Computed values

With DFT (r2SCAN), we obtain for molybdenum mononitride [P6_3/mmc] (-1.6% (0001) biaxial strain) a mean atomic volume of 10 Å³ per atom. As measured, unstrained MoN (P63mc) has a volume of 10.01 Å³/atom (diffraction).
Calculations on Li2CrO4 [Cmcm] with PET-OMAD-S (machine-learned potential) yield a mean atomic volume of 11 Å³ per atom. Experiment gives Li2CrO4 (R-3) a volume of 12.68 Å³/atom (diffraction).
Calculations on Au4InSb [F-43m] with SCAN yield a mean atomic volume of 20 Å³ per atom.
Calculations on SiGe [Imm2] with DFT-PBE yield a mean atomic volume of 22 Å³ per atom.
Calculations on NbWS3Se [P3m1] (+1% strain applied along the [11-20] axis) with GFN1-xTB (tight binding) yield a mean atomic volume of 17 Å³ per atom.
Calculations on zinc chloride [R-3m] with MACE-MPA-0+D3(BJ) (machine-learned potential) yield a mean atomic volume of 21 Å³ per atom. Experimentally, ZnCl2 (P21/c) has a volume of 25.10 Å³/atom (diffraction).
Calculations on Ga3ScO6 [R-3] (R-3 ordering, 29% unlike pairs) with MACE-MPA-0+D3(BJ) (machine-learned potential) yield a mean atomic volume of 10 Å³ per atom.
Calculations on CoAuSn2 [P-3m1] with DFT-PBEsol yield a mean atomic volume of 19 Å³ per atom.
With rev-vdW-DF2, we obtain for PtPdSe2S2 [P-1] a mean atomic volume of 21 Å³ per atom.
Calculations on In3AlN4 [C2/m] with DFT-PBEsol yield a mean atomic volume of 12 Å³ per atom.
Calculations on K2TaNbO6 [R3m] with DFT-PBEsol yield a mean atomic volume of 13 Å³ per atom.
With DFT (r2SCAN), we obtain for calcite calcium carbonate a mean atomic volume of 12 Å³ per atom. Experiment gives it a volume of 12.23 Å³/atom (298 K, diffraction).